When InAl2P3 in P3m1 is calculated with GFN1-xTB (tight binding), the elastic constant C44 is 27.24 GPa, the Poisson's ratio from the Hill-averaged bulk and shear moduli is 0.306, the empirical Vickers hardness estimate is 4.677 GPa, the polycrystalline P-wave velocity is 5.941 km s⁻¹, the shear sound speed (polycrystalline) is 3.143 km s⁻¹ and the elastic Debye temperature θ_D is 367.3 K.
Experimentally, Ga3P2Sb (alloy, F-43m) has a highest zone-centre phonon of 335 cm⁻¹ (film, Raman scattering). When Ga3P2Sb in No. 156 is calculated with PET-OMat-S (machine-learned potential) (remark: without LO-TO splitting), the highest Γ-point phonon frequency is 344 cm-1.
When intermetallic FeCoPt in No. 107 (same cell size and shape as FeCoNi) is calculated with DFT-PBEsol, the net spin moment is 0.86 Bohr magnetons per atom.
We ran DFT-PBE on PbCaZr2O6 in P4/mmm and found that its V/N is 14.3 Å³/atom.
We ran PBE+D3 on ordered Mg0.75Zn0.25O in No. 221 and found that its V/N is 9.7 Å³/atom.
When the molybdenum gallium selenide Mo4GaSe8 in No. 216 is calculated with DFT-PBE, the net spin moment is 0.07 Bohr magnetons per atom.
We ran HSE06@PBE on a sheet of MoWTe4 and found that its E_vac − E_CBM is 3.20 eV.
We ran Tersoff (force field) on SiO2 in P6222 (+1.6% biaxial strain in the (10-10) plane) and found that its E(ε) − E(0) is 3.429 meV per atom and its mean in-plane normal stress in the tension-positive convention is 2.417 GPa.
When ordered CuGa0.5Al0.5O2 in No. 10 is calculated with DFT-PBE (remark: without LO-TO splitting), the highest Γ-point phonon frequency is 703 cm-1.
Measurements on Bi (R-3m) find a volume of 35.39 Å³/atom (diffraction). We ran DFT (LDA) on rhombohedral bismuth in No. 166 and found that its V/N is 33.9 Å³/atom.
When the indium gallium aluminum nitride InGaAlN3 in No. 156 is calculated with DFT (r2SCAN) (remark: doubtful: it includes the strain energy of another functional's geometry), the formation enthalpy is -0.68 eV/atom.
As measured, unstrained CsI (Pm-3m) has a band gap of 6.2 eV. We ran GW (G0W0@PBE) on CsI in Fm-3m (+1.5% biaxial strain in the (001) plane) and found that its computed band gap E_g is 5.92 eV.